First-principles data

1. TaNbMo2Se8, sheet, +1.5% uniaxial strain in its plane, at right angles to a shortest lattice vector: r²SCAN theoretical band gap 0.00 eV
2. Sc3Al2N5 [C2/m], uniaxial ε_[100] = +1.5%, ε_⊥ = 0: GGA-PBEsol theoretical band gap 0.55 eV
3. Zn2GaAl3O8 [Cm]: HSE06@PBE theoretical band gap 4.06 eV
4. TlAlF4 (thallium tetrafluoroaluminate) [I4/mcm]: HSE theoretical band gap 5.50 eV
5. ZrTa2 [I4/mmm]: LDA theoretical band gap 0.00 eV
6. Pb2STe [P4/mmm]: GGA-PBE theoretical band gap 0.15 eV
7. MgZnO2 [Pmn21], +0.8% biaxial strain in the (001) plane: GGA-PBEsol theoretical band gap 1.73 eV [measured: Mg0.5Zn0.5O (alloy): band gap = 4.5 eV (film)]
8. NaLiNb2O6 [R3], +1.5% shear deformation between [0001] and [1-100]: HSE06@PBE theoretical band gap 5.08 eV
9. VW3Se6Te2 [Pm]: GGA-PBE theoretical band gap 0.00 eV
10. HfTi3O8 [Cm]: HSE theoretical band gap 4.43 eV
11. Pb2BiTaO6 [Amm2]: HSE06@PBE theoretical band gap 2.37 eV
12. NaBiH6 [R-3], biaxial ε_∥ = -1.5%, (0001) plane: r²SCAN theoretical band gap 0.00 eV
13. RbNaH2O2 [Pm]: HSE06@PBE theoretical band gap 4.34 eV
14. Hf4ZrW3C8 [Cm], +2.4% biaxial strain in the (001) plane, other dimensions held: r²SCAN theoretical band gap 0.00 eV
15. NbNI [P-6m2]: PW91 theoretical band gap 0.00 eV
16. K2TeCl6 [Fm-3m], at 1 GPa: GGA-PBEsol theoretical band gap 2.24 eV
17. hcp Cd [P63/mmc]: GGA-PBE theoretical band gap 0.00 eV [measured: band gap = 0 eV (a metal, no gap)]
18. SrFeCO2 [P4/mmm], biaxial ε_∥ = +2.4%, (100) plane: GGA-PBE theoretical band gap 0.00 eV
19. SnPSe3 [P21/c], uniaxial ε_[100] = -3%, ε_⊥ = 0: LDA theoretical band gap 1.02 eV [measured: unstrained SnPSe3 (P21/c): band gap = 1.73 eV (single crystal)]
20. In3AlN2Sb2 [Cmm2], at 1 GPa: rev-vdW-DF2 theoretical band gap 0.00 eV
21. InGaTe2 [I222], +1% biaxial strain in the (010) plane: HSE theoretical band gap 0.00 eV
22. Pt2GeSi [Pmn21], under uniaxial strain of +0.75% in the [010] direction: GGA-PBEsol theoretical band gap 0.00 eV
23. In (indium metal) [I-43d], biaxial ε_∥ = -2%, (001) plane: r²SCAN theoretical band gap 0.00 eV [measured: unstrained In (I4/mmm): band gap = 0 eV (a metal, no gap)]
24. PtAgCuIn [Pmmm]: GGA-PBE theoretical band gap 0.00 eV